formula; symmetry; measured; method; formation energy from the elements [eV atom⁻¹]
SrAg₂Al₂; I4/mmm, tetragonal; -; DFT (r2SCAN); -0.2
vacancy-ordered double perovskite rubidium hexachlorotellurate; Fm3̄m, cubic; formation enthalpy = -1231 kJ/mol, or -1.418 eV/atom (powder, 298 K, solution calorimetry in hydrochloric acid); r2SCAN+rVV10; -1.6
BaGeTe₂; C2/c, monoclinic; -; r2SCAN+rVV10; -1.0
ZrFe₆P₄; P6̄m2, hexagonal; -; DFT (r2SCAN); -0.5
Zr2Ta3Ge4; P21/c; -; DFT (r2SCAN); -0.7
Mg₂TaVO₆; R3, rhombohedral; -; r2SCAN+U; -3.0
PdCu₂Au₃In₃; P6̄2m, hexagonal; -; DFT (r2SCAN); -0.2
LaVON₂; P1, triclinic; -; DFT (r2SCAN); -2.0
Ce2SbS5Br; P21/c; -; DFT (r2SCAN); -1.6
HfZrTiNi₂Pd₂As₄; Pm, monoclinic; -; DFT (r2SCAN); -0.8
Nb₄SnC₂Se; P6̄m2, hexagonal; -; DFT (r2SCAN); -0.6
HfAuIn; I4/mmm, tetragonal; -; DFT (r2SCAN); -0.4